- ordered Mg$_{0.25}$Zn$_{0.75}$S (No. 25), phosphorus-on-sulfur substitution (next to 2 Mg and 2 Zn), doped with 12.5% phosphorus and biaxially strained by +3% in the (001) plane: DFT-PBE (remark: doubtful: the moment doesn't fit the electron count, so bands are partly filled on this k-mesh) total spin magnetic moment of the cell 0.651 μB, maximum atom-resolved spin moment 0.166 μB
- (11$\bar{2}$0)-oriented Li$_2$Ag surface (No. 160), 5.9 Å thick: DFT-PBE DOS near E$_F$ (about ±0.2 eV) 0.334 states/eV per atom
- (110)-oriented chalcopyrite copper indium diselenide surface, 6.1 Å thick: DFT-PBEsol ionisation energy 5.14 eV; vs measured: CuInSe2 (I-42d): ionisation energy 5.65 eV (single crystal, (011) face, photoelectron spectroscopy)
- (11$\bar{2}$0)-oriented lanthanum oxyselenide surface (No. 164), 8.1 Å thick: DFT-PBEsol E$_{surf}$ 0.86 J/m2
- L10 NiFe (P4/mmm), (101) surface, 6.2 Å film: DFT-PBEsol (remark: doubtful: it includes the strain energy of another functional's geometry) E$_{surf}$ 2.49 J/m2
- (100)-oriented ScIn$_3$Te$_4$ surface (No. 121), 12.4 Å thick: DFT-PBEsol calculated E$_g$^dir 0.519 eV
- Nb$_2$MoN$_3$ (No. 187), neutral niobium-on-molybdenum antisite, supercell of 24 atoms: LAK DOS near E$_F$ (about ±0.4 eV) 0.226 states/eV per atom
- cesium iodide, (001) film, ~8 Å thick, outermost Cs replaced by K: DFT-PBEsol calculated E$_g$^dir 3.751 eV
- ordered InSe$_{0.5}$S$_{0.5}$ (No. 164), sheet, thickness of 2 layers: PBE+D3(BJ) average nearest-neighbor distance ⟨d$_{NN}$⟩ 2.593 Å, vertical distance between the top and bottom atoms 13.59 Å, mean interlayer d-spacing 8.404 Å
- ordered Mo$_{0.25}$W$_{0.75}$O$_3$ (No. 229): DFT-PBEsol (remark: doubtful: it includes the strain energy of another functional's geometry) WO$_3$–MoO$_3$ mixing energy (Pm$\bar{3}$m endmembers as reference) 1.998 meV per atom
- BAl$_3$N$_4$ (No. 8): DFT-PBE hole effective mass (harmonic mean over directions) 0.973 mₑ
- PdNiGaAs (No. 31), silver-on-palladium substitution, sublattice concentration 1/8: DFT-PBEsol DOS near E$_F$ (about ±0.4 eV) 0.352 states/eV per atom